Computed values

[r²SCAN+rVV10] La1 Sb1 Sr3 Te3 (P4/mmm): bulk modulus = 42 GPa
[r2SCAN meta-GGA] B1 In3 O6 (Pnma): bulk modulus = 169 GPa
[r2SCAN meta-GGA] Al1 C1 Ti2 (R3̄m): bulk modulus = 144 GPa; vs observed: Al1 C1 Ti2 (P63/mmc): bulk modulus = 144 GPa (polycrystal, ultrasonic speeds of sound)
[r²SCAN+rVV10] S14 Se12 Ti13 (P3̄m1): bulk modulus = 40 GPa
[r2SCAN meta-GGA] In1 Pt8 Si8 Ti7 (F4̄3m): bulk modulus = 174 GPa
[r²SCAN+U+rVV10] V4O9 (C2/m): bulk modulus = 69 GPa
[r2SCAN meta-GGA] Pt2 Sr1 U1 (Pmmn): bulk modulus = 69 GPa
[r2SCAN meta-GGA] CsCl-type YPd: bulk modulus = 97 GPa
[r2SCAN meta-GGA] ZnS (P6422): bulk modulus = 87 GPa; vs observed: ZnS (sphalerite, F-43m): bulk modulus = 75.2 GPa (adiabatic)
[r²SCAN+U+rVV10] Al1 Na1 Ni2 O6 (P1): bulk modulus = 72 GPa
[r2SCAN meta-GGA] GdPaZr6O16 (P1): bulk modulus = 156 GPa
[r²SCAN+rVV10] ZnSbO3Cl (R-3): bulk modulus = 26 GPa
[r2SCAN meta-GGA] B1 C7 K1 (Pmmm): bulk modulus = 105 GPa
[r2SCAN meta-GGA] ordered ZrSiSe₀.₅S₀.₅ (P4mm): bulk modulus = 111 GPa
[r2SCAN meta-GGA] Sb3 Sc6 Te6 Tl2 (P6₃/mcm): bulk modulus = 36 GPa
[r2SCAN meta-GGA] Ru2 Si2 Sm1 (I4/mmm): bulk modulus = 151 GPa
[r2SCAN meta-GGA] Ni3 Re1 Te8 (P3̄m1): bulk modulus = 39 GPa
[r2SCAN meta-GGA] Al2 N4 O2 Ti3 (R3̄m): bulk modulus = 122 GPa
[r2SCAN meta-GGA] ordered Mg₀.₂₅Cd₀.₇₅Te (R3m): bulk modulus = 40 GPa
[r2SCAN meta-GGA] ZnTa2O6 (P321): bulk modulus = 158 GPa
[r²SCAN+rVV10] CsHf3Sn2Bi3 (P6/mmm): bulk modulus = 40 GPa
[r2SCAN meta-GGA] Cl1 F1 K1 (I4/mmm): bulk modulus = 25 GPa
[r2SCAN meta-GGA] Mg6 Ni16 P7 (Fm3̄m): bulk modulus = 173 GPa
[r2SCAN meta-GGA] Fe4 Si1 Ti3 (Im3̄m): bulk modulus = 224 GPa